Calculated properties

DFT-PBEsol gives Cs2HfZrBr6 [P-3m1] a density of 5.368 g/cm³, a mean distance to the nearest neighbour of 2.918 Å, a lattice constant a of 7.940 Å, a lattice constant c of 5.751 Å and a mean distance from the Zr site to its 8 nearest neighbours of 2.796 Å. DFT-r2SCAN predicts that Pd3Au3Sn2 [Pmm2] (-0.8% biaxial strain in the (001) plane) has a longest distance from Pd to its first shell of neighbours of 3.004 Å and a strain normal to the (001) plane of 1.258 %. DFT-PBE predicts that CsCl-type PdIn has an elastic Debye temperature of 212.6 K. DFT-PBE gives SrTiO3 [Amm2] (-3% uniaxial strain parallel to [001]) a computed band gap of 1.78 eV. As measured, unstrained SrTiO3 (perovskite) has a band gap of 3.2 eV (indirect, approximate). DFT-r2SCAN gives Li2Mn3GaO8 [R-3m] (+1.5% shear strain between [11-20] and [0001]) a computed band gap of 0.00 eV. DFT-PBE predicts that IrPt2NiSi4 [Pm] (+1% biaxial strain parallel to (010)) has a density of states within about 0.2 eV of the Fermi level of 0.245 states/eV per atom. PBE+D3(BJ) predicts that antifluorite Mg2Si has a volume of 20.5 Å³ per atom. Experimentally, it has a volume of 21.22 Å³/atom (diffraction). DFT-r2SCAN gives Hf2TaC3 [C2/m] (ordered, space group C2/m, 50% unlike pairs) a density of states within about 0.4 eV of the Fermi level of 0.197 states/eV per atom. DFT-PBE gives Y3Ni13B2 [P6/mmm] a density of states within about 0.4 eV of the Fermi level of 0.782 states/eV per atom, a spin polarisation near the Fermi level of -3.03 % and a largest spin moment on one atom of 0.052 μB. PBE+U predicts that epsilon-Ag2V4O11 has a net moment of 0.00 μB per atom. DFT-PBE gives Heusler Ni2MnIn (-0.8% biaxial strain parallel to (001)) a density of states within about 0.2 eV of the Fermi level of 0.694 states/eV per atom, a mean Fermi velocity of 4.523 10⁵ m/s, a spin polarisation near the Fermi level of -34.79 %, a largest spin moment on one atom of 3.461 μB, an energy relative to the unstrained cell of 0.263 meV/atom and a mean in-plane stress, positive in tension of -0.359 GPa. When unstrained Ni2MnIn (Fm-3m) is measured, the ordered moment is 3.7 μB (for Mn, 15 K, XMCD). DFT-r2SCAN predicts that Ta3VO10 [Pm] (+1% uniaxial strain parallel to [100]) has a longest distance from V to its first shell of neighbours of 1.752 Å and a mean transverse strain of -0.202 %.